revTPSS run on Ta2Mn3O8 (I41/a, No. 88) finished: formation energy from the elements = -2.2 eV per atom
revTPSS run on ZnYCsSe3 (Cmcm, No. 63) finished: calculated band gap = 2.3 eV [measured: optical gap 2.41 eV (orthorhombic, (010) face)]
rVV10 run on LiBa4Ga5Se12 (P-421c) finished: average volume per atom = 29 A^3/atom [measured: volume 27.35 Å³/atom (93 K, diffraction)]
RPBE run on Eu2W3O12 (C2/c) finished: spin moment per Eu atom = 6.09 μ_B
r²SCAN0 run on Mn3Si (Fm-3m) finished: average volume per atom = 15 A^3/atom [measured: volume 11.71 Å³/atom (diffraction)]
AM05 run on zinc blende GaN (F-43m, No. 216) finished: formation energy from the elements = -0.5 eV per atom [measured: GaN (P63mc): formation enthalpy -37.7 kcal/mol (standard heat of formation extracted from N2 equilibrium pressure curve, equilibrium N2 pressure)]
r²SCAN+D4 run on Heusler AlZrNi2 finished: lattice parameter a = 6.070 angstrom [measured: a = 6.12 Å]
rVV10 run on defect chalcopyrite ZnGa2Se4 (I-4) finished: formation energy from the elements = -0.6 eV per atom
r²SCAN+rVV10 run on monoclinic ZrO2 (P21/c, No. 14) finished: calculated smallest direct gap = 4.20 eV [measured: smallest direct gap 5.3 eV (monoclinic, electron energy loss spectroscopy)]
r²SCANh run on CsSbSe2 (P21/c, No. 14) finished: lattice parameter a = 7.868 angstrom, b = 10.312 angstrom, lattice constant c = 7.430 angstrom, unit-cell angle β = 101.61 deg
revPBE run on Re2P (Pnma, No. 62) finished: B0 = 292 GPa [measured: bulk modulus 304 GPa (powder)]
PBE0 run on double perovskite NbAlCa2O6 finished: calculated band gap = 6.0 eV
optB88-vdW run on CsDyZnTe3 (Cmcm) finished: formation energy from the elements = -1.2 eV per atom
r²SCAN+D4 run on β-MoAg2O4 finished: average volume per atom = 14 A^3/atom [measured: volume 14.45 Å³/atom (298 K, diffraction)]
r²SCAN-L run on triclinic RuP4 finished: average volume per atom = 16 A^3/atom [measured: volume 15.44 Å³/atom (diffraction)]
r²SCAN, Reuss's bound, as under hydrostatic pressure run on magnesite (MgCO3) finished: B0 = 113 GPa [measured: bulk modulus 103 GPa (calcite structure, powder, 300 K, high-pressure synchrotron XRD)]
OFR2 run on B20 CoSi (P213) finished: magnetic moment per atom = 0.0 μB per atom
revPBE+D3 run on InKS2 (C2/c, No. 15) finished: average volume per atom = 28 A^3/atom [measured: volume 27.91 Å³/atom (diffraction)]
B3LYP run on Na6Si3OS8 (P21/c, No. 14) finished: calculated smallest direct gap = 4.82 eV
optB86b-vdW run on Cu2ZnSnSe4 (I-42m) finished: lattice parameter a = 5.719 angstrom, lattice constant c = 11.449 angstrom [measured: a = 5.688, c = 11.341 Å (stannite, 300 K)]
HSEsol run on RbCu2VS4 (Ama2) finished: average volume per atom = 22 A^3/atom [measured: volume 22.71 Å³/atom (293 K, diffraction)]
HSE run on O'3-NaNiO2 (C2/m) finished: calculated band gap = 2.4 eV
AM05 run on Zn2Ca (Imma, No. 74) finished: lattice parameter a = 4.512 angstrom, b = 7.262 angstrom, lattice constant c = 7.407 angstrom [measured: a = 4.591, b = 7.337, c = 7.667 Å (on the paper's own axes)]
r²SCAN0 run on 1T-PtS2 (P-3m1, No. 164), structure from r2SCAN with the rVV10 vdW correction finished: calculated band gap = 2.0 eV [measured: band gap 0.95 eV (layer-type structure)]